DFT-PBEsol gives FePt<sub>5</sub>Ni<sub>6</sub> (Immm) a V/N of 12.6 Å³/atom.
PET-MAD-S 1.6 (machine-learned potential) predicts that ScAl<sub>2</sub> (P6<sub>3</sub>/mmc) has a V/N of 17.8 Å³/atom.
DFT-r2SCAN predicts that Fe<sub>2</sub>Si<sub>8</sub>As<sub>3</sub>P<sub>5</sub> (P1) has a V/N of 16.6 Å³/atom.
DFT-r2SCAN predicts that La2Ni4P3 (I-4m2) has a V/N of 16.3 Å³/atom.
DFT-r2SCAN gives PdPt<sub>2</sub>Pb<sub>7</sub> (Fmm2) a V/N of 25.5 Å³/atom.
SevenNet-0 (machine-learned potential) gives Mg<sub>2</sub>La<sub>3</sub>B (P2/m) a V/N of 29.3 Å³/atom.
DFT-r2SCAN gives HfTi2Rh4In (C2/m) a V/N of 15.8 Å³/atom.
PET-MAD-S 1.6 (machine-learned potential) gives Hf<sub>2</sub>As (I4/mmm) a V/N of 19.0 Å³/atom.
DFT-PBEsol gives IrNiCuAl<sub>3</sub> (P4mm) a V/N of 12.7 Å³/atom.
DFT-r2SCAN gives Al<sub>5</sub>As<sub>3</sub>Sb<sub>2</sub> (Imm2) a V/N of 25.3 Å³/atom.
DFT-PBEsol predicts that AlIn<sub>2</sub>GaP<sub>3</sub>Sb (Pm) has a V/N of 24.8 Å³/atom.
SevenNet-l3i5 (machine-learned potential) gives KRhF<sub>6</sub> (R-3m) a V/N of 15.8 Å³/atom.
DFT-r2SCAN gives K<sub>2</sub>Na<sub>2</sub>Ag<sub>2</sub>SbBi (Pm) a V/N of 31.1 Å³/atom.
DFT-r2SCAN gives Ca2MoAgO6 (C2/m) a V/N of 13.0 Å³/atom.
PET-OMat-S (machine-learned potential) predicts that Mg<sub>8</sub>Au<sub>2</sub>Cu<sub>4</sub>AlGa (P2/m) has a V/N of 17.0 Å³/atom.
DFT-PBEsol gives Y8Cu5AuZn2 (I4/mmm) a V/N of 20.8 Å³/atom.
PET-MAD-S 1.6 (machine-learned potential) gives Ga<sub>2</sub>AlSb<sub>3</sub> (P6<sub>3</sub>mc) a V/N of 29.1 Å³/atom.
r²SCAN+SOC predicts that LiMoOsAl (F-43m) has a V/N of 13.8 Å³/atom.
SOGGA gives La<sub>2</sub>Ru<sub>3</sub>RhSi<sub>2</sub>P<sub>2</sub> (C2) a V/N of 16.6 Å³/atom.
GAM predicts that TaNbRu6 (P4/mmm) has a V/N of 14.7 Å³/atom.
TM gives CuGa2PS2 (I-4m2) a V/N of 19.0 Å³/atom.
DFT-HSE06 gives Cs2MnBr6 (Fm-3m) a V/N of 36.2 Å³/atom.
Experimentally, Sc2Te3 (Fddd) has a volume of 29.41 Å³/atom (298 K, diffraction). DFT-PBEsol predicts that scandium(III) telluride (Sc<sub>2</sub>Te<sub>3</sub>) (Fddd) has a V/N of 28.5 Å³/atom.
Experiment gives GdAlO3 (Pnma) a volume of 10.38 Å³/atom (295 K, diffraction). rigid-ion Morse (force field) predicts that GdAlO3 perovskite (Pnma) has a V/N of 10.7 Å³/atom.
When HgS (F-43m) is measured, the volume is 25.05 Å³/atom (diffraction). PET-OMAD-S+D3(BJ) (machine-learned potential) gives HgS (C2) a V/N of 21.5 Å³/atom.
BEEF-vdW predicts that Nb5WPtAl (Pmm2) has a V/N of 17.2 Å³/atom.
r²SCAN+D4 predicts that lanthanum orthoantimonate (LaSbO<sub>4</sub>) (C2/c) has a V/N of 13.8 Å³/atom.
PET-OMat-S (machine-learned potential) gives PtSeTe (C2/m) a V/N of 24.7 Å³/atom.
DFT-r2SCAN predicts that Hf<sub>3</sub>Zr<sub>6</sub>N (Cmc2<sub>1</sub>) has a V/N of 21.2 Å³/atom.
PET-OMAD-S (machine-learned potential) predicts that Ti<sub>2</sub>PdSi<sub>2</sub> (P4/mbm) has a V/N of 14.5 Å³/atom.
DFT-PBEsol predicts that Cd2TaN3 (C2/m) has a V/N of 12.4 Å³/atom.
As measured, Cu3Sn (Cmcm) has a volume of 14.27 Å³/atom (293 K, diffraction). PET-OMat-S (machine-learned potential) predicts that Cu<sub>3</sub>Sn (P6<sub>3</sub>/mmc) has a V/N of 14.5 Å³/atom.